First-principles data

InAlN2 [R3m] was studied in GGA-PBE, where its lowest q = 0 optical phonon frequency ν$_{opt}$ (minus sign if imaginary) equals 140.8 cm⁻¹. MgHg2PbS4 [P3m1] was studied in HSE06@PBE, where its computed E$_{gap}$ equals 1.35 eV. MoTeO6 [Pmn21] (+2% biaxial strain in the (010) plane) was studied in rev-vdW-DF2, where its computed E$_{gap}$ equals 0.00 eV. LaB2C2 [P4/mbm] (+0.5% uniaxial strain along [110]) was studied in GGA-PBEsol, where its average strain perpendicular to the loading direction equals -0.117 %. SnGe2S3 [P4/mmm] was studied in LDA, where its formation enthalpy equals -0.52 eV/atom. tetragonal MoVO$_5$ [I4mm, #107] was studied in GGA-PBEsol, where its mean density of states in a window of roughly ±0.2 eV centred on E$_F$ equals 0.289 states/eV per atom. Within PBE+D3(BJ), rhombohedral As$_8$Te$_9$ [R$\bar{3}$m, #166] (-0.5% (0001) biaxial strain) is found to have a lattice strain perpendicular to the (0001) planes of 0.560 %. perovskite SnBaO$_3$ was studied in GLLB-SC, where its computed direct band gap equals 3.318 eV. In experiments on SnBaO3 (Pm-3m), the smallest direct gap is 3.57 eV (cubic perovskite, single crystal, 300 K, STEM-EELS). Within HSE, monoclinic Ga$_2$InScO$_6$ [Cm, #8] is found to have a computed E$_{gap}$ of 3.55 eV. orthorhombic MoIrO$_4$ [Cmmm, #65] was studied in GGA-PBE (remark: not the ground state), where its net magnetization equals 0.17 μ_B/atom. Within PET-OMat-S (machine-learned potential), cubic RhAl$_3$N [Pm$\bar{3}$m, #221] is found to have a lowest q = 0 optical phonon frequency ν$_{opt}$ (minus sign if imaginary) of 78.63 cm⁻¹. trigonal RuTa$_2$N$_3$ [P3, #143] was studied in GGA-PBEsol, where its volume per atom equals 11.1 Å^3/atom. Within LDA, Y2Bi2PCl [P3m1] is found to have a computed E$_{gap}$ of 0.00 eV. trigonal Ti$_2$HfO$_6$ [P$\bar{3}$m1, #164] (lattice parameters set to HfZr$_2$O$_6$ values) was studied in GGA-PBEsol, where its orientationally averaged effective hole mass (harmonic average) equals 0.659 m0. α-HfNBr (at 6 GPa) was studied in PBE+D3(BJ), where its total (electronic + ionic) dielectric constant equals 15.0. Within GGA-PBE, Cu2MgSnS4 [I-4] is found to have a computed E$_{gap}$ of 0.29 eV. Measurements on Cu2MgSnS4 (I-4) find a band gap of 1.55 eV (film, optical absorption). Within HSE, a 2D sheet of MoS$_2$ (uniaxial strain of +3% parallel to the shortest primitive vector, no Poisson relaxation) is found to have a computed E$_{gap}$ of 1.80 eV. monoclinic Bi$_2$Na$_3$ [C2/c, #15] was studied in SevenNet-l3i5 (machine-learned potential), where its volume per atom equals 31.7 Å^3/atom. Within PW91, K3Au3Sb2 [R-3m] (+1.5% uniaxial strain along [0001]) is found to have a computed direct band gap of 1.216 eV. Within LDA, trigonal Zr$_2$Hf$_2$S$_3$Se$_5$ [P3m1, #156] (+1% (0001) biaxial strain) is found to have a strain energy of 2.208 meV atom⁻¹ and a mean in-plane stress (negative in compression) of 1.521 GPa. Ag3CdNiSe4 [P-43m] (spins alternating (001) planes) was studied in RPBE, where its mean density of states in a window of roughly ±0.4 eV centred on E$_F$ equals 0.780 states/eV per atom and its maximum local spin moment equals 0.939 Bohr magnetons. monoclinic Mo$_4$S$_4$Se$_3$Te [Pm, #6] was studied in GFN1-xTB (tight binding) (remark: doubtful: it relaxed to a cell whose proportions differ from the given one's by over 8%), where its orientationally averaged effective hole mass (harmonic average) equals 1.219 m0. Within PBE+rVV10L, PbSi4CGe4 [R3m] (at 4 GPa) is found to have a volume per atom of 19.7 Å^3/atom. Within vdW-DF-cx, orthorhombic AgSe$_2$NbO$_7$ [Cmcm, #63] is found to have a computed direct band gap of 1.206 eV. In experiments on it, the band gap is 3.12 eV (powder, 295 K, diffuse reflectance). Within PBE+U, monoclinic Al$_{14}$GdCa$_{12}$ [C2/m, #12] is found to have a maximum local spin moment of 7.070 Bohr magnetons. Within MACE-MPA-0 (machine-learned potential), cubic Cu$_4$YLi [F$\bar{4}$3m, #216] is found to have a lowest q = 0 optical phonon frequency ν$_{opt}$ (minus sign if imaginary) of 103.2 cm⁻¹. Within r²SCAN, L10 HgPd is found to have a volume per atom of 17.7 Å^3/atom. Measurements on HgPd (P4/mmm) find a volume of 16.91 Å³/atom (diffraction). Within GGA-PBE, cubic Al$_4$YLa [F$\bar{4}$3m, #216] is found to have a cell parameter a of 8.020 angstrom, a crystallographic density D$_x$ of 4.323 g/cm^3 and an average nearest-neighbor distance of 2.998 angstrom. trigonal Zn$_2$HgCdS$_4$ [P3m1, #156] was studied in r²SCAN, where its formation enthalpy equals -0.72 eV/atom. Within SevenNet-0 (machine-learned potential), tetragonal Cr$_2$PCl [P$\bar{4}$m2, #115] (remark: without LO-TO splitting) is found to have a highest Γ-point phonon frequency of 395 cm⁻¹. Within SevenNet-l3i5 (machine-learned potential), tetragonal IrPdGe [P4/nmm, #129] is found to have a volume per atom of 16.2 Å^3/atom. Within GGA-PBEsol, NbWMoSi6 [Fmm2] (-0.8% biaxial strain in the (001) plane) is found to have a cell parameter a of 4.515 angstrom, a cell parameter along the b axis of 7.867 angstrom, a unit-cell edge length c of 13.69 angstrom, a crystallographic density D$_x$ of 7.394 g/cm^3, an average nearest-neighbor distance of 2.608 angstrom and a smallest first-neighbour distance of silicon of 2.606 angstrom.